Simulation summary

When cubic YZr3Pt4Sn3Sb [P-43m] is calculated with HSE06 hybrid DFT, the calculated minimum direct band gap is 1.31 eV and the calculated Eg^SOC is 1.15 eV.

We ran HSE06 hybrid DFT on monoclinic SrY2Te4 [P2/m] and found that its calculated minimum direct band gap is 1.33 eV.

We ran HSE06 hybrid DFT on orthorhombic InSbS3 [Pnma] and found that its calculated minimum direct band gap is 2.40 eV.

We ran HSE06 hybrid DFT on tetragonal SrCuTeF [P4/nmm] and found that its calculated minimum direct band gap is 2.52 eV.

When rhombohedral CuBS2 [R3c] is calculated with HSE06 hybrid DFT, the calculated minimum direct band gap is 2.34 eV. Measurements on CuBS2 (I-42d) find an optical gap of 3.61 eV (at an unstated temperature, by diffuse reflectance, on a powder).

When orthorhombic GeOS [I2_12_12_1] is calculated with HSE06 hybrid DFT, the calculated minimum direct band gap is 4.21 eV.

We ran HSEsol on orthorhombic ordered Cd0.5Zn0.5P2 [C222_1] and found that its calculated minimum direct band gap is 0.51 eV, its calculated Eg^SOC is 0.22 eV, its D_calc is 4.55 g cm⁻³ and its ΔE vs. competing phases is 166 meV atom⁻¹.

When Al6SiTe3O20 [Cmmm] is calculated with HSE06 hybrid DFT, the calculated minimum direct band gap is 3.72 eV.

We ran HSE06 hybrid DFT on orthorhombic Cu2Hg3SiS6 [P2_12_12_1] and found that its calculated minimum direct band gap is 1.64 eV.

We ran HSE06 hybrid DFT on scheelite-type YAsO4 and found that its calculated minimum direct band gap is 6.14 eV.

We ran HSE06 hybrid DFT on zinc-blende GaAs [F-43m] and found that its calculated minimum direct band gap is 1.45 eV. In the lab, it shows a band gap of 1.43 eV (sphalerite, at Γ).

When monoclinic MoB2O6 [C2] is calculated with HSE06 hybrid DFT, the calculated minimum direct band gap is 5.87 eV, the calculated Eg^SOC is 5.87 eV, the D_calc is 2.57 g cm⁻³ and the ΔE vs. competing phases is 46 meV atom⁻¹.

We ran r²SCAN0 on monoclinic Cs4Al2O4(O2) [C2] and found that its calculated minimum direct band gap is 4.35 eV, its D_calc is 4.45 g cm⁻³ and its ΔE vs. competing phases is 49 meV atom⁻¹.

When hexagonal B3AsSe2 [P6_3mc] is calculated with r²SCAN+rVV10, the calculated minimum direct band gap is 2.41 eV.

We ran HSE06 hybrid DFT on CaZn2Ti2Ta2O12 [P-1] and found that its calculated minimum direct band gap is 5.02 eV and its D_calc is 5.86 g cm⁻³.

When tetragonal ordered AgIn0.5Al0.5Te2 [I-4] is calculated with HSE06 hybrid DFT, the calculated minimum direct band gap is 1.48 eV.

We ran r²SCAN+U on trigonal AlSiCN [P3m1] and found that its calculated minimum direct band gap is 4.78 eV.

When tetragonal Cu2ZnTiSe4 [P-42m] is calculated with HSE06 hybrid DFT, the calculated minimum direct band gap is 1.92 eV.

We ran HSE06 hybrid DFT on orthorhombic ScAlTiO5 [Pnma] and found that its calculated minimum direct band gap is 4.75 eV.

We ran HSE06 hybrid DFT on tetragonal Rb2CdGeTe4 [I-42m] and found that its calculated minimum direct band gap is 1.56 eV and its calculated Eg^SOC is 1.04 eV.

We ran HSE06 hybrid DFT on monoclinic Na9RhSi6O18 [Pc] and found that its calculated minimum direct band gap is 4.00 eV and its calculated Eg^SOC is 3.99 eV.

When hexagonal SrBe4ZrO7 [P6_3mc] is calculated with HSE06 hybrid DFT, the calculated minimum direct band gap is 6.54 eV.

We ran vdW-DF-cx on triclinic ordered W0.5Mo0.5S4 [P1] and found that its calculated minimum direct band gap is 1.83 eV.

We ran HSEsol on monoclinic SrCaYInTe4 [P2/m] and found that its calculated minimum direct band gap is 1.51 eV, its D_calc is 5.23 g cm⁻³ and its ΔE vs. competing phases is 26 meV atom⁻¹.

When TiWO5 [P4/nmm] is calculated with HSE06 hybrid DFT, the calculated minimum direct band gap is 3.39 eV, the calculated Eg^SOC is 3.31 eV, the D_calc is 5.31 g cm⁻³ and the ΔE vs. competing phases is 53 meV atom⁻¹.

When orthorhombic Rb2Mn3Te4 [Ibam] is calculated with HSE06 hybrid DFT, the calculated minimum direct band gap is 2.82 eV.

We ran PBE0 on CsRb2Hf3Ge3TaO16 [Cm] and found that its calculated minimum direct band gap is 6.03 eV, its D_calc is 4.49 g cm⁻³ and its ΔE vs. competing phases is 15 meV atom⁻¹.

We ran HSE06 hybrid DFT on ZnAu2SiTe4 [I-4] and found that its calculated minimum direct band gap is 0.62 eV.

When orthorhombic LiTaSF4 [Imm2] is calculated with r²SCANh, the calculated minimum direct band gap is 4.76 eV and the D_calc is 4.33 g cm⁻³.

When monoclinic BaTiOF4 [C2] is calculated with r²SCANh, the calculated minimum direct band gap is 5.65 eV, the calculated Eg^SOC is 5.57 eV, the D_calc is 4.65 g cm⁻³ and the ΔE vs. competing phases is 79 meV atom⁻¹.

We ran HSE06 hybrid DFT on tetragonal Li2SiN4S [I-4] and found that its calculated minimum direct band gap is 6.05 eV.

We ran DFT (PBEsol) on trigonal CaLa4Ti4O15 [P-3c1] and found that its calculated minimum direct band gap is 2.77 eV. As measured, CaLa4Ti4O15 (P-3c1) has a band gap of 3.79 eV (powder, diffuse reflectance onset).